Simulation summary

* vanadium oxymonochloride (Pmmn): revPBE (remark: it relaxed far from the starting structure) volume 21.8 Å^3/atom; vs measured: volume 16.44 Å³/atom (diffraction)
* LaSbS$_2$Br$_2$ (P2$_1$/c): HSE06, corrected for spin-orbit coupling calculated lowest direct bandgap 3.12 eV
* η-TiNi$_3$ (P6$_3$/mmc): LAK elastic stiffness coefficient c$_{33}$ 389 GPa, elastic stiffness coefficient c$_{44}$ 80.8 GPa, elastic stiffness coefficient c$_{66}$ 100 GPa
* rhombohedral chromic bromide: r2SCAN+rVV10 (remark: the highest polar mode's) TO phonon frequency at Γ 305 cm^-1
* FeGe(OH)6 (P1): LAK m$_{spin}$(Fe) 3.52 μ_B
* NaAsS$_2$ (P2$_1$/c): r2SCAN+rVV10 heat of formation -0.72 eV/atom
* ZrB12 (Fm-3m): optB88-vdW elastic stiffness coefficient c$_{33}$ 436 GPa, elastic stiffness coefficient c$_{44}$ 250 GPa, elastic stiffness coefficient c$_{66}$ 250 GPa; vs measured: C44 265 GPa (low-temperature measurement)
* Rb$_2$Cu$_2$TiS$_4$ (P4$_2$/mcm): BLYP calculated E$_{gap}$ 1.67 eV; vs measured: band gap 2.19 eV (optical absorption)
* L12 LiAl$_3$: vdW-DF3-opt2 elastic stiffness coefficient c$_{33}$ 134 GPa, elastic stiffness coefficient c$_{44}$ 37.9 GPa, elastic stiffness coefficient c$_{66}$ 37.9 GPa
* CrB-type niobium monoboride: LAK volume 11.7 Å^3/atom; vs measured: volume 11.39 Å³/atom (diffraction)
* K$_2$Au$_2$SnS$_4$ (P$\bar{1}$), on the r2SCAN+rVV10 structure: LC-ωPBE calculated E$_{gap}$ 7.55 eV; vs measured: band gap 2.75 eV (triclinic)
* disodium trititanate (P2$_1$/m): RPBE (remark: the highest polar mode's) TO phonon frequency at Γ 853 cm^-1
* half-Heusler ZrCoSb: MS2 elastic stiffness coefficient c$_{33}$ 296 GPa, elastic stiffness coefficient c$_{44}$ 74.6 GPa, elastic stiffness coefficient c$_{66}$ 74.6 GPa
* Co$_2$TiGa (Fm$\bar{3}$m): optB88-vdW volume 12.3 Å^3/atom; vs measured: volume 12.47 Å³/atom (diffraction)
* Sr2InNbO6 (P21/c): B3LYP cell parameter a 5.767 Å, b-axis length 5.818 Å, c-axis length 10.009 Å, angle between the a and c axes 125.26 °; vs measured: a = 5.735, b = 5.742 Å (neutron powder diffraction, on the paper's own axes)
* tetradymite-type Sb$_2$Te$_2$Se: DFT-PBE heat of formation -0.19 eV/atom